First-principles data

When CoTi2 [Fm-3m, no. 225] is calculated with DFT (PBE), the V/N is 16.2 Å³ per atom. Measurements on CoTi2 (Fd-3m) find a volume of 12.70 Å³/atom (diffraction). We ran PET-OMat-S (machine-learned potential) on HfGeO4 [I41/a] (-0.5% uniaxial strain along [100]) and found that its strain energy is 0.276 meV/atom and its axial stress under uniaxial loading (tensile positive) is -1.608 GPa. When ordered Sn0.125Si0.875 [P-43m, no. 215] ((001)-plane biaxial strain: +1%) is calculated with PET-OMAD-S (machine-learned potential), the lowest zone-centre optic mode frequency (negative when imaginary) is 85.07 cm^-1. When ordered Al0.75In0.25N [Cm, no. 8] is calculated with mBJ, the CBM effective mass is 0.30 m_0. When RuCo2Si6 [I4/mmm, no. 139] is calculated with DFT (PBEsol), the formation energy per atom is -0.48 eV per atom. When 4H-germanium ((0001)-plane biaxial strain: +0.75%) is calculated with GFN1-xTB (tight binding) (remark: without LO-TO splitting), the highest optical phonon frequency at Γ is 223 cm^-1. In the lab, unstrained Ge (diamond, Fd-3m) shows a highest zone-centre phonon of 300.6 cm⁻¹ (Raman). When ScGe2SbS5 [P3m1, no. 156] is calculated with rVV10, the formation energy per atom is -0.82 eV per atom. We ran DFT (r2SCAN) on ordered In0.5Ga0.25Al0.25Sb [P3m1, no. 156] (remark: doubtful) and found that its DOS near EF (about ±0.2 eV) is 0.017 states/eV per atom. When ThOs2B2 [Fddd, no. 70] is calculated with DFT (PBEsol), the DOS near EF (about ±0.2 eV) is 0.312 states/eV per atom. When TaFe2 [Fd-3m, no. 227] is calculated with DFT (PBEsol), the density is 12.93 g/cm³, the mean NN distance is 2.505 Å, the length of lattice vector a is 6.698 Å and the average distance from the Ta site to its 16 nearest neighbors is 2.808 Å. We ran DFT (r2SCAN) on ordered CdS0.4Se0.2Te0.4 [R3m, no. 160] (-1.5% [0001] uniaxial strain) and found that its V/N is 29.7 Å³ per atom. We ran SevenNet-0+D3(BJ) (machine-learned potential) on ordered Li0.5Na0.5TaO3 [R3, no. 146] and found that its V/N is 11.4 Å³ per atom. When Ta3SbS10 [Pmm2, no. 25] is calculated with SevenNet-l3i5 (machine-learned potential) (remark: doubtful: it relaxed to a cell whose proportions differ from the given one's by over 8%), the formation energy per atom is -0.45 eV per atom. We ran MS2 on Au3Ag2In2Sn3 [Pm, no. 6] (at 6 GPa) and found that its DOS near EF (about ±0.2 eV) is 0.352 states/eV per atom. We ran PET-OMat-S (machine-learned potential) on In2NiF4 [I4/mmm] (remark: not the ground state; without LO-TO splitting) and found that its highest optical phonon frequency at Γ is 416 cm^-1. We ran PET-OMat-S (machine-learned potential) on zinc-blende tungsten mononitride and found that its E − EWZ is 273.3 meV/atom. When TiRuO3 [R3c, no. 161] is calculated with SevenNet-l3i5 (machine-learned potential) (remark: doubtful: it relaxed to a cell whose proportions differ from the given one's by over 8%), the V/N is 10.4 Å³ per atom. When tungsten trioxide [Pm-3m, no. 221] is calculated with PBE0@PBE, the calculated Eg is 2.79 eV. In experiments on WO3 (γ, monoclinic I), the band gap is 2.6 eV (298 K). When La2RuAlO6 [P4/mmm] is calculated with SevenNet-0 (machine-learned potential), the C44 is 43.13 GPa, the νH is 0.366, the longitudinal sound velocity vl (polycrystalline) is 6.177 km s⁻¹, the transverse wave speed cT in a polycrystalline solid is 2.841 km s⁻¹ and the Debye temperature (elastic) is 417.5 K. When bismuth titanate [I4/mmm, no. 139] (I4/mmm symmetry prior to optimization) is calculated with DFT (PBE), the length of lattice vector a is 3.840 Å, the c is 33.28 Å, the density is 7.927 g/cm³, the mean NN distance is 2.054 Å and the minimum Bi–neighbor distance d_min is 2.312 Å. In experiments on Bi4Ti3O12 (I4/mmm), a = 3.866 Å (Aurivillius, I4/mmm) and the density is 7.96 g/cm³ (tetragonal). When ordered Hf0.5Zr0.5S2 [P-4m2, no. 115] is calculated with PET-OMAD-S (machine-learned potential), the V/N is 19.9 Å³ per atom. We ran DFT-LDA on ordered Ge1.5Si0.5C [P3m1, no. 156] and found that its DOS near EF (about ±0.2 eV) is 0.294 states/eV per atom. When a sheet of FeSe is calculated with DFT-LDA (remark: doubtful; without LO-TO splitting), the highest optical phonon frequency at Γ is 358 cm^-1. When LaPbAlNbO6 [F-43m, no. 216] ((001) plane strained biaxially by -4.5%, remaining dimensions unchanged) is calculated with DFT (r2SCAN), the mean NN distance is 2.005 Å, the shortest center-to-vertex distance in the Al coordination polyhedron is 1.799 Å and the d_max from Al to its first coordination shell is 1.899 Å.